DFT results

* calcite LuBO3 in R-3c, -2% biaxial strain in the (0001) plane: r2SCAN lattice constant a 4.829 Å, cell parameter along the c axis 16.59 Å, mass per unit volume 6.951 g/cm3, average nearest-neighbor distance ⟨dNN⟩ 1.543 Å, shortest O nearest-neighbour distance 1.374 Å, distance from oxygen to the furthest atom in its first coordination sphere 1.374 Å; vs experimental value: unstrained LuBO3 (R-3c): a = 4.915, c = 16.212 Å (diffraction); unstrained LuBO3 (phase not stated): density 6.9 g/cm³
* ordered Ge₀.₉Si₀.₁ in I4̄m2: PBEsol (remark: without LO-TO splitting) highest Γ-point phonon frequency 388 cm^-1
* CsOs₂O₆ in Fd3̄m: r2SCAN (remark: doubtful) shortest Os nearest-neighbour distance 1.916 Å, distance from osmium to the furthest atom in its first coordination sphere 1.916 Å
* Hf4CN3 in Cmmm: r2SCAN electronic DOS in a window of about ±0.2 eV centered on the Fermi energy 0.242 states/eV per atom
* ReMoS4, sheet, -0.8% uniaxial strain in its plane, at right angles to a shortest lattice vector: PBE+rVV10L calculated band gap 0.00 eV
* Ge2SeTe, sheet, +2% uniaxial strain in its plane, at right angles to a shortest lattice vector: r²SCAN+rVV10 lattice constant a 4.002 Å, lattice parameter b 4.438 Å, average nearest-neighbor distance ⟨dNN⟩ 2.612 Å, thickness t measured between outermost atomic centres 8.756 Å, shortest Te nearest-neighbour distance 2.763 Å, distance from tellurium to the furthest atom in its first coordination sphere 3.504 Å
* Hf₃P₂S₃ in P6̄2m: PBE E_f -1.13 eV per atom
* Co10Rh5Ni in Pm: PET-OMat-S (machine-learned potential) bulk elastic modulus 125 GPa
* Li₂TaSbO₆ in R3, +1.5% [0001]/[112̄0] shear strain: MACE-MPA-0 (machine-learned potential) energy relative to the unstrained structure 0.833 meV per atom, shear stress component 1.642 GPa
* IrRhAl in P3m1: MACE-MPA-0 (machine-learned potential) wavenumber of the lowest-lying optical phonon at the Brillouin zone centre (negative if imaginary) 73.56 cm^-1
* Th3Si2 in P4/mbm, -2% biaxial strain in the (100) plane: r2SCAN V/N 25.1 Å³ per atom; vs experimental value: unstrained Th3Si2 (P4/mbm): volume 25.50 Å³/atom (diffraction)
* ZrSi₃ in I4/mmm, with the lattice vectors of ZrGa₃: PBE (remark: without LO-TO splitting) highest Γ-point phonon frequency 278 cm^-1
* Al₃AsSb₂ in P3m1, -2% isotropic strain within the (101̄0) plane: PBEsol V/N 26.4 Å³ per atom
* wurtzite BN: PBEsol isotropic shear modulus μ (Hill approximation) 389.3 GPa, VRH-averaged elastic modulus E 873.2 GPa, second-order elastic constant C11 949.1 GPa, second-order elastic constant C12 138.8 GPa, second-order elastic constant C13 59.76 GPa; vs experimental value: BN (cubic, F-43m): shear modulus 409 GPa (isotropic average); BN (phase not stated): Young's modulus 33.8 GPa (ceramic, 298 K, perpendicular to grain)
* CdHfO₃ in R3c, with the lattice vectors of ZnHfO₃: PBEsol average nearest-neighbor distance ⟨dNN⟩ 2.009 Å, mean bond length between the Cd site and its 3 nearest neighbours 2.121 Å
* antifluorite Mg₂Pb: vdW-DF-cx (remark: doubtful) electronic DOS in a window of about ±0.2 eV centered on the Fermi energy 0.063 states/eV per atom